Ge2SSe in Pmc21 by rev-vdW-DF2 -> a 3.787 Å, unit-cell parameter b 4.358 Å, c 10.82 Å, density 4.768 g/cm3, average nearest-neighbor distance 2.486 Å, average interlayer spacing 5.409 Å
Ti2Ga in P63/mmc by r²SCAN -> a 4.503 Å, c 5.453 Å [expt.: a = 4.514 Å (B8_2 (Ni2In type))]
monoclinic ZrO2 in P21/c, Nb substituting for Zr, 12.5% Nb by PBE -> a 5.174 Å, unit-cell parameter b 5.222 Å, c 5.377 Å, mean distance between the dopant and its 7 nearest neighbours 2.139 Å, atomic volume change ΔΩ/Ω_0 -0.846 %
HfSe2 in P-3m1, In substituting for Hf, under -1.5% of biaxial strain in the (0001) plane, 1 in 9 by PBE+D3(BJ) -> a 3.660 Å, c 6.135 Å, mean distance between the dopant and its 6 nearest neighbours 2.746 Å, atomic volume change ΔΩ/Ω_0 0.348 %
CrB-type nickel monoboride, Cu-on-Ni substitution, 8.33% Cu-doped by PBE -> a 2.965 Å, unit-cell parameter b 7.382 Å, c 2.985 Å, mean distance between the dopant and its 7 nearest neighbours 2.215 Å, atomic volume change ΔΩ/Ω_0 0.923 %
Si2CGe in Cm, no. 8 by PBEsol -> a 12.60 Å, unit-cell parameter b 3.450 Å, c 6.121 Å, density 3.885 g/cm3, average nearest-neighbor distance 2.039 Å, β (conventional cell) 115.2 degrees
TiNbCN in R3m, no. 160 by r²SCAN -> a 3.081 Å, c 15.22 Å
Li6LaYBi4 in P2/m by PBE -> a 7.448 Å, unit-cell parameter b 4.706 Å, c 8.121 Å
VTaC2 in R-3m, Ti substituting for Ta, 1 in 7 by PBE -> a 3.067 Å, c 14.88 Å, mean distance between the dopant and its 6 nearest neighbours 2.177 Å, atomic volume change ΔΩ/Ω_0 -0.821 %
Ti2Mo3 in C2/m, no. 12 by PBEsol -> a 12.77 Å, unit-cell parameter b 4.416 Å, c 2.762 Å, density 8.249 g/cm3, average nearest-neighbor distance 2.670 Å, β (conventional cell) 97.42 degrees
Bi3Sb3Se4Te5 in P1, no. 1, P-on-Se substitution (next to 3 Bi), 1 out of 8 by r2SCAN+D3(BJ) -> a 4.173 Å, unit-cell parameter b 10.46 Å, c 11.19 Å, mean distance between the dopant and its 3 nearest neighbours 2.707 Å, atomic volume change ΔΩ/Ω_0 -1.741 %
MgZrRuGa in F-43m, Sc substituting for Zr, 1 in 8 by PBEsol -> a 6.424 Å, mean distance between the dopant and its 8 nearest neighbours 2.783 Å, atomic volume change ΔΩ/Ω_0 -0.154 %
PbCaTi2O6 in Pmm2, F substituting for O (site 2 of 4), 16.7% F by PBEsol -> a 3.991 Å, unit-cell parameter b 7.864 Å, c 3.904 Å, mean distance between the dopant and its 2 nearest neighbours 1.997 Å
norsethite BaMgC2O6 in R-3m, no. 166 by PBE -> a 5.079 Å, c 16.87 Å, density 3.723 g/cm3, average nearest-neighbor distance 1.542 Å, minimum distance between any two atoms 1.296 Å [expt.: a = 5.022, c = 16.752 Å (X-ray diffraction); BaMgC2O6 (norsethite, R32): density = 3.84 g/cm³ (calculated from lattice constants, X-ray density)]
ordered Ge0.6Si0.4 in R3m, no. 160, P-on-Ge substitution (site 1 of 6), 16.7% P-doped by PBE (remark: doubtful: the k-mesh, or the interpolation on it, may be too coarse) -> a 4.007 Å, c 47.45 Å, mean distance between the dopant and its 4 nearest neighbours 2.387 Å, atomic volume change ΔΩ/Ω_0 -1.463 %
ordered GaSe0.75S0.25 in P3m1, no. 156 by PBE+D3(BJ) -> a 3.737 Å, c 15.84 Å
ordered Sn0.5Ge0.5 in Pm, no. 6 by PBEsol -> a 6.110 Å, unit-cell parameter b 4.308 Å, c 8.659 Å, β (conventional cell) 90.10 degrees
Si8C7Ge in Pm, no. 6 by r²SCAN -> a 5.539 Å, unit-cell parameter b 3.137 Å, c 10.63 Å, β (conventional cell) 99.89 degrees
BiSbSe2Te in Cm, no. 8, P-on-Se substitution (site 1 of 4), 1 out of 12 by r2SCAN+D3(BJ) -> a 7.225 Å, unit-cell parameter b 12.47 Å, c 10.04 Å, mean distance between the dopant and its 3 nearest neighbours 2.689 Å, atomic volume change ΔΩ/Ω_0 -1.851 %
tetragonal zirconium trialuminide by PBEsol -> a 3.986 Å, c 17.16 Å [expt.: a = 3.999, c = 17.283 Å (diffraction)]
titanium, (0001) surface slab, around 9 Å in thickness by PBE -> a 2.934 Å, average nearest-neighbor distance 2.738 Å, out-of-plane distance between the outermost atoms 6.747 Å
molybdenum, Mn substitutional, 1 out of 32 by PBE -> a 3.157 Å, mean distance between the dopant and its 8 nearest neighbours 2.736 Å, atomic volume change ΔΩ/Ω_0 -0.590 %
CdAl2Te4 in I4_1/amd, no. 141, Ag-on-Cd substitution, 1 out of 4 by r²SCAN -> a 8.319 Å, c 11.80 Å, mean distance between the dopant and its 4 nearest neighbours 2.762 Å, atomic volume change ΔΩ/Ω_0 -0.955 %
Ge11Si in P1, no. 1 by PBEsol -> a 4.013 Å, unit-cell parameter b 8.025 Å, c 8.924 Å